Calculated properties

HgIn2S4 in Fd-3m by r2SCAN+rVV10 -> hole mass in the heaviest direction 1.12 mₑ, holes' distance to the next band at their edge 0.41 eV, electrons' least distance to the next band, among the states near their edge 0.73 eV, holes' least distance to the next band, among the states near their edge 0.00 eV, mean mass of the heavier carrier 1.12 mₑ
RbCrSnSe4 in Pm by r2SCAN+rVV10 (remark: or more) -> hole mass in the heaviest direction 50 mₑ
MgCd2As2 in P-3m1 by r2SCAN+rVV10 -> hole mass in the heaviest direction 0.67 mₑ, holes' distance to the next band at their edge 0.19 eV, electrons' least distance to the next band, among the states near their edge 1.07 eV, holes' least distance to the next band, among the states near their edge 0.00 eV, mean mass of the heavier carrier 0.53 mₑ
Tl2SeBr4Cl2 in I4/mmm by r2SCAN+rVV10 -> hole mass in the heaviest direction 3.67 mₑ, holes' distance to the next band at their edge 0.22 eV, electrons' least distance to the next band, among the states near their edge 1.14 eV, holes' least distance to the next band, among the states near their edge 0.00 eV, distance from the electrons' edge to the other spin's 0.00 eV, distance from the holes' edge to the other spin's 0.00 eV
RhTeI in C2/m by r2SCAN+rVV10 -> hole mass in the heaviest direction 1.68 mₑ, holes' distance to the next band at their edge 0.47 eV, electrons' least distance to the next band, among the states near their edge 0.26 eV, holes' least distance to the next band, among the states near their edge 0.08 eV, mean hole mass within the layers 1.24 mₑ
BaIn2Te4 in Cccm by r2SCAN+rVV10 -> hole mass in the heaviest direction 1.15 mₑ, holes' distance to the next band at their edge 0.02 eV, electrons' least distance to the next band, among the states near their edge 0.92 eV, holes' least distance to the next band, among the states near their edge 0.00 eV, distance from the electrons' edge to the other spin's 0.00 eV, distance from the holes' edge to the other spin's 0.00 eV
LiMoSe2 in P-1 by r2SCAN -> hole mass in the heaviest direction 27.48 mₑ, holes' distance to the next band at their edge 0.25 eV, electrons' least distance to the next band, among the states near their edge 0.28 eV, holes' least distance to the next band, among the states near their edge 0.14 eV, mean mass of the heavier carrier 3.35 mₑ
chalcopyrite CdSnP2 in I-42d by r2SCAN -> hole mass in the heaviest direction 0.46 mₑ, holes' distance to the next band at their edge 0.11 eV, electrons' least distance to the next band, among the states near their edge 0.92 eV, holes' least distance to the next band, among the states near their edge 0.05 eV, mean mass of the heavier carrier 0.40 mₑ
BiInBr6 in R-3 by r2SCAN+rVV10 -> hole mass in the heaviest direction 2.36 mₑ, holes' distance to the next band at their edge 0.15 eV, electrons' least distance to the next band, among the states near their edge 1.30 eV, holes' least distance to the next band, among the states near their edge 0.02 eV, mean mass of the heavier carrier 2.27 mₑ, ratio of the heavier carrier's mean mass to the lighter one's 2.09
alpha-ZrNI in Pmmn by a calculation of effective masses (r2SCAN on HSE06+D3's structure, without spin-orbit coupling) -> hole mass in the heaviest direction 1.61 mₑ, holes' distance to the next band at their edge 0.23 eV, electrons' least distance to the next band, among the states near their edge 1.67 eV, holes' least distance to the next band, among the states near their edge 0.15 eV
BaAu2GeS4 in I222 by r2SCAN+rVV10 -> hole mass in the heaviest direction 1.58 mₑ, holes' distance to the next band at their edge 1.30 eV, electrons' least distance to the next band, among the states near their edge 1.57 eV, holes' least distance to the next band, among the states near their edge 1.19 eV, greatest mass of either carrier in any direction 1.58 mₑ
AgFeSe2 in Pna21 by r2SCAN+rVV10 -> hole mass in the heaviest direction 0.99 mₑ, holes' distance to the next band at their edge 0.71 eV, electrons' least distance to the next band, among the states near their edge 0.00 eV, holes' least distance to the next band, among the states near their edge 0.56 eV
Li2HfI6 in R-3 by r2SCAN+rVV10 -> hole mass in the heaviest direction 2.27 mₑ, holes' distance to the next band at their edge 0.06 eV, electrons' least distance to the next band, among the states near their edge 0.08 eV, holes' least distance to the next band, among the states near their edge 0.00 eV, distance from the electrons' edge to the other spin's 0.00 eV, distance from the holes' edge to the other spin's 0.00 eV
WMoTe3Se in Pm by r2SCAN -> hole mass in the heaviest direction 14.77 mₑ, holes' distance to the next band at their edge 0.54 eV, electrons' least distance to the next band, among the states near their edge 0.02 eV, holes' least distance to the next band, among the states near their edge 0.26 eV, mean mass of the heavier carrier in r2SCAN 1.91 mₑ, contrast between the electrons' and the holes' directions in r2SCAN 11.4
orthorhombic SnSe in Pnma by r2SCAN -> hole mass in the heaviest direction 0.89 mₑ, holes' distance to the next band at their edge 0.42 eV, electrons' least distance to the next band, among the states near their edge 0.61 eV, holes' least distance to the next band, among the states near their edge 0.00 eV, mean mass of the heavier carrier 0.46 mₑ [measured: hole mass = 0.35 m_e (photoemission)]
Cs2PdI6 in I4/mmm by r2SCAN+rVV10 -> hole mass in the heaviest direction 1.46 mₑ, holes' distance to the next band at their edge 0.00 eV, electrons' least distance to the next band, among the states near their edge 0.83 eV, holes' least distance to the next band, among the states near their edge 0.00 eV, greatest mass of either carrier in any direction 1.46 mₑ, greater of the two carriers' density-of-states masses 3.18 mₑ